Computed values

## RbSnInBr4Cl2 (C2), -2.4% (001) biaxial strain
r2SCAN results
volume: 36.9 Å³ per atom

## face-centered cubic Ir, uniaxial strain ε = +0.8% along [110]
vdW-DF-cx results
volume: 14.3 Å³ per atom
experiment: unstrained Ir (Fm-3m): volume = 14.15 Å³/atom (diffraction)

## CuBiS2 (Pnma), -0.8% uniaxial strain along [001]
PBEsol results
volume: 21.1 Å³ per atom
experiment: unstrained CuBiS2 (Pnma): volume = 21.81 Å³/atom (diffraction)

## Ca2SnS4 (Pbam)
HISS results
volume: 22.6 Å³ per atom